DFT results

In experiments on LaMnSi2 (Cmcm), the ordered moment is 2.07 μB (for Mn, give or take 0.19, at 2 K, by neutron diffraction, on a powder) and the saturation moment per atom is 0.45 μB (powder, 4.2 K, magnetisation extrapolated to infinite field). With DFT-r2SCAN, we obtain for LaMnSi2 (Cmcm) a largest atomic moment of 3.50 μB, a magnetisation of 0.00 T, a size of the spin polarisation at Fermi level of 0.0 % and a lead of parallel spins over the best other order of -80.9 meV per magnetic atom.